PBEsol+SOC gives Fe$_{3}$AlGe$_{2}$ (P6/mmm) (spin-restricted) an electronic density of states near the Fermi level (within about 0.4 eV) of 1.554 states/eV per atom and an energy relative to the ferromagnetically initialized state of 228.7 meV per Fe atom. r2SCAN predicts that GeSi11 (P31m) has an a of 6.653 Å, a unit-cell edge length c of 6.355 Å, a ρ$_{calc}$ of 2.602 g cm⁻³ and an average nearest-neighbor distance of 2.353 Å. PET-OMat-S (machine-learned potential) gives Cr3Al2Ga2 (Cmmm) a bulk modulus of 138 GPa. rev-vdW-DF2 predicts that TiPt$_{2}$Se$_{3}$Te$_{3}$ (P31m) (+2.4% biaxial strain parallel to (0001)) has an electronic density of states near the Fermi level (within about 0.2 eV) of 0.232 states/eV per atom, an E$_{strained}$ − E$_{unstrained}$ of 7.936 meV atom⁻¹ and a half-trace of the in-plane stress tensor (compression negative) of 2.224 GPa. WC predicts that MgPt$_{5}$P (P4/mmm) (remark: doubtful: it includes the strain energy of another functional's geometry) has a formation energy from the elements of -0.59 eV per atom. rev-vdW-DF2 gives Bi10Te3 (R-3m) a formation energy from the elements of -0.09 eV per atom. r2SCAN+D3(BJ) predicts that rhombohedral arsenic (+1.5% uniaxial strain parallel to [11-20]) has an atomic volume of 21.7 Å³/atom. Experimentally, unstrained As (R-3m) has a volume of 21.33 Å³/atom (78 K, diffraction). rVV10 gives C$_{4}$H$_{5}$BrAtN$_{3}$ (P-1) (remark: without LO-TO splitting) a highest optical phonon frequency at Γ of 3386 cm-1.